First-principles data

[r2SCAN meta-GGA] AlIn3P2AsSb in P1, +2% uniaxial strain along [010], other dimensions held: calculated Eg^dir = 0.771 eV
[DFT-LDA] GaN in R3m, -0.8% biaxial strain in the (0001) plane: calculated Eg^dir = 1.889 eV; vs measured: unstrained GaN (wurtzite, P63mc): band gap = 3.5 eV